DFT results

Crystal & Space group & System & Method & Remark & Result & experiment \\
\hline
Ga2AlAs3 & P3m1 & (0001)-plane biaxial strain: -2.25% & RPBE+D3(BJ) & - & directional harmonic mean hole mass ⟨1/m_h*⟩⁻¹ 0.150 m_0 & - \\
GeSiO4 & C2 & (001)-plane biaxial strain: -2.4% & MACE-MPA-0 (machine-learned potential) & - & volume 16 Å³/atom & - \\
ZrTiSi4 & Amm2 & +1% uniaxial strain along [010] & GGA-PBE & - & DOS(E_F) 0.212 states/eV per atom; strain energy 0.903 meV/atom; uniaxial stress (tension positive) 1.959 GPa & - \\
Mn6GaSnC2 & P4/mmm & - & WC & - & mean density of states in a window of roughly ±0.2 eV centred on E_F 0.756 states/eV per atom; spin polarisation in the vicinity of the Fermi level -42.01 %; largest single-site spin moment (m_max) 1.156 μB & - \\
Nb2AsP & Imm2 & +1.5% uniaxial strain parallel to [010] & PET-OMAD-S (machine-learned potential) & - & strain energy 1.870 meV/atom; uniaxial stress (tension positive) 2.468 GPa & - \\
AgAuO & P4/mmm & - & SevenNet-0 (machine-learned potential) & - & lowest ω_opt(Γ) (< 0 if imaginary) 42.83 1/cm & - \\
chalcopyrite MgSiN2 & - & - & GGA-PBEsol & - & shear modulus (VRH average) 96.57 GPa; isotropic Young's modulus in the Voigt–Reuss–Hill (VRH) scheme 245.8 GPa; elastic stiffness coefficient c11 312.3 GPa; elastic stiffness coefficient c12 97.93 GPa; elastic stiffness coefficient c13 156.9 GPa & MgSiN2 (Pna21): shear modulus = 113 GPa (powder), Young's modulus = 281 GPa (powder) \\
Sc2CoIrO6 & C2/m & - & SevenNet-l3i5 (machine-learned potential) & doubtful: it relaxed to a cell whose proportions differ from the given one's by over 8%; without LO-TO splitting & highest optical phonon frequency at Γ 602 1/cm & - \\
Ge3C & P21/m & - & GGA-PBE & without LO-TO splitting & highest optical phonon frequency at Γ 659 1/cm & - \\
Sc3GaN4 & Pmmm & in the Sc3InN4 lattice & PET-MAD-S 1.6 (machine-learned potential) & - & shear modulus (VRH average) 112.1 GPa; isotropic Young's modulus in the Voigt–Reuss–Hill (VRH) scheme 270.4 GPa; Poisson's ratio (Hill) 0.206; v_L (polycrystal) 8.071 km/s; v_t (polycrystal) 4.910 km/s; Debye temperature from elastic constants 712.6 K & - \\
Ta3CP2 & R32 & - & PET-OMat-S (machine-learned potential) & - & elastic stiffness coefficient c44 127.2 GPa & - \\
FeCoNi2B4 & Pm & -3.6% strain along the [100] axis, no transverse cell relaxation & SevenNet-l3i5 (machine-learned potential) & - & strain energy 15.25 meV/atom; uniaxial stress (tension positive) -17.68 GPa & - \\
face-centered cubic Ta & - & - & GGA-PBEsol & - & mean density of states in a window of roughly ±0.2 eV centred on E_F 1.203 states/eV per atom; average v_F 5.708 10⁵ m/s & - \\
rock salt VN & Fm-3m & in the VO lattice & DFT-LDA & - & magnetic moment 0.0 μ_B/atom & - \\
Ba2SrZr2SnO9 & P3m1 & +1% biaxial strain in the (0001) plane & rigid-ion Morse (force field) & - & volume 15 Å³/atom & - \\
SnSiO4 & Cmmm & - & GGA-PBEsol & - & conduction-band effective mass 0.27 m_0 & - \\
CSi7 & Cm & (001)-plane biaxial strain: -1.5% & GGA-PBEsol & - & mean density of states in a window of roughly ±0.2 eV centred on E_F 0.084 states/eV per atom; strain energy 5.202 meV/atom; direction-averaged in-plane stress σ_ip (positive for tension) -3.171 GPa & - \\
SnSi7C8 & P3m1 & +1.6% biaxial strain in the (0001) plane, other dimensions held & r²SCAN & - & calculated lowest direct band-gap energy E_dir 3.073 eV & - \\
WC-type MoP & - & - & r²SCAN & - & mean density of states in a window of roughly ±0.2 eV centred on E_F 0.359 states/eV per atom; average v_F 6.635 10⁵ m/s & - \\
MnFe2Ga & I4/mmm & - & DFT-LDA & - & magnetic moment 0.0 μ_B/atom & - \\
Cr2Fe2C & P4/mmm & +2% uniaxial strain parallel to [001] & MACE-MPA-0 (machine-learned potential) & - & volume 11 Å³/atom & - \\
NaCl-type LiH & - & (001)-plane biaxial strain: +1% & GGA-PBEsol & without LO-TO splitting & highest optical phonon frequency at Γ 654 1/cm & unstrained LiH (Fm-3m): highest zone-centre phonon = 592.4 cm⁻¹ \\
HfCl4 & P2/c & - & PBE+D3(BJ) & - & calculated lowest direct band-gap energy E_dir 3.991 eV & - \\
BaSrTi2O6 & Pm & +0.75% uniaxial strain along [010] & GGA-PBE & doubtful: the cells may differ in a second way, such as a distortion that only some of them made, so their differences needn't come from the stated change & calculated lowest direct band-gap energy E_dir 2.138 eV & BaSrTi2O6 (alloy, Pm-3m): smallest direct gap = 3.96 eV (film, optical transmittance) \\
stannite Cu2MnSnS4 & - & - & PET-OMat-S (machine-learned potential) & - & volume 21 Å³/atom & - \\
α-BeO & - & +3% strain along the [11-20] axis, no transverse cell relaxation & GGA-PBEsol & - & lowest ω_opt(Γ) (< 0 if imaginary) 321.6 1/cm; mean electronic dielectric constant ε_∞ 3.133 & unstrained BeO (wurtzite, P63mc): electronic permittivity = 2.95 \\
Al4AsSb3 & Amm2 & - & GGA-PBEsol & - & bulk modulus 57 GPa & - \\
Na3Cr3GeO8 & P2/m & - & PW91 & doubtful: it includes the strain energy of another functional's geometry & ΔH_f -2.0 eV/atom & - \\
Be3CdO4 & Pm & - & MACE-MPA-0 (machine-learned potential) & - & ΔH_f -2.2 eV/atom & - \\
GeSi5N8 & Pm & (010)-plane biaxial strain: -2% & MS2 & - & directional harmonic mean hole mass ⟨1/m_h*⟩⁻¹ 1.021 m_0 & - \\
LaTi3Si4 & Pm & (010)-plane biaxial strain: -1.2% & r²SCAN & - & largest Si–ligand distance in the first coordination shell 3.197 angstrom; ε_⊥ (normal to the (010) plane) 0.845 % & - \\
KNdV3O8 & R-3 & - & PBE+U & - & lattice parameter a 6.497 angstrom; unit cell dimension c 30.62 angstrom & - \\